Formula & Symmetry & Case & Method & Remark & Result & expt. \\
\hline
intermetallic Mg$_4$AlIn$_3$ & No. 166 & - & PET-MAD-S 1.6 (machine-learned potential) & - & cell volume per atom 21.8 Å³ per atom & - \\
intermetallic TlGa$_3$Al$_4$ & No. 166 & - & MACE-MPA-0 (machine-learned potential) & doubtful: the cell and its end members may not have kept one structure & mixing energy relative to GaAl and TlAl in the R$\bar{3}$m structure 56.94 meV per atom & - \\
trigonal SSeTeZn$_3$ & P3m1 & (11$\bar{2}$0)-oriented surface, 4.1 Å film & PBEsol & - & electron affinity 3.30 eV & - \\
HfZrN & Pmn21 & neutral Hf vacancy, 24-atom cell & PBEsol & - & average DOS within approximately ±0.4 eV of the Fermi level 0.576 states/eV per atom & - \\
RuAsN & No. 31 & (1 0 0) face, 5.7 Å film & PBEsol & - & E$_{vac}$ − E$_F$ 4.72 eV & - \\
cubic perovskite barium tin oxide & - & - & MACE-MPA-0+D3(BJ) (machine-learned potential) & - & cell volume per atom 14.4 Å³ per atom & volume = 13.87 Å³/atom (diffraction) \\
VCl$_3$ (vanadium(III) chloride) & - & ultrathin sheet & WC & - & largest single-site spin moment (m$_{max}$) 1.714 μ_B & - \\
lithium silver fluoride (LiAgF$_2$) & No. 122 & Pb replacing Li, 1 in 8 & SCAN & - & theoretical largest gap near E$_F$ 1.772 eV; theoretical HOMO-LUMO energy gap ΔE$_{HL}$ 0.000 eV & - \\
InCu3O2 & R-3m & (0001) surface, 9.8 Å film & RPBE & - & electron affinity 4.12 eV & - \\
intermetallic FeCo$_2$Pt & No. 47 & (1 1 0) face, 4.2 Å film & PBE & - & average DOS within approximately ±0.2 eV of the Fermi level 1.015 states/eV per atom; DOS spin polarization near E$_F$ -55.42 %; largest single-site spin moment (m$_{max}$) 2.729 μ_B & - \\
magnesium zinc oxide (Mg$_4$Zn$_3$O$_7$) & No. 12 & (0 0 1) face, 13.4 Å film & r2SCAN & - & mean nearest-neighbour (NN) spacing 2.044 Å; film thickness measured between the outermost atomic centers 12.21 Å; shortest interatomic distance 1.959 Å & - \\
2H delafossite copper indium oxide & - & (11$\bar{2}$0) face, 8.3 Å film & PBE+D4 & - & electron affinity 4.30 eV & - \\